trigonal Bi<sub>2</sub>SnInCu<sub>2</sub>Pd<sub>2</sub> (P3m1), m/n superlattice, m = 2, n = 2 by PET-MAD-S 1.6 (machine-learned potential) -> average volume per atom 20.6 Å³/atom
monoclinic Hg<sub>2</sub>CdZnS<sub>4</sub> (Pm), m/n superlattice, m = 3, n = 3 by Stillinger-Weber (force field) -> average volume per atom 23.6 Å³/atom
trigonal Cu<sub>3</sub>PtNiIr (P3m1), m/n superlattice, m = 1, n = 1 by SevenNet-0 (machine-learned potential) -> average volume per atom 13.2 Å³/atom
rock-salt ZrN by DFT (LDA) -> average volume per atom 11.6 Å³/atom [experiment: volume 11.99 Å³/atom (diffraction)]
trigonal SnIn (P3m1), m/n superlattice, m = 2, n = 2 by MACE-MPA-0 (machine-learned potential) -> average volume per atom 27.6 Å³/atom
trigonal In<sub>6</sub>As<sub>4</sub>SbP (P3m1), m/n superlattice, m = 1, n = 1 by DFT (PBEsol) -> average volume per atom 28.8 Å³/atom
monoclinic GeSnO<sub>4</sub> (P2<sub>1</sub>/m) by DFT (PBEsol) -> average volume per atom 12.2 Å³/atom
InAlP2 (P-4m2) by DFT (PBE) -> average volume per atom 23.4 Å³/atom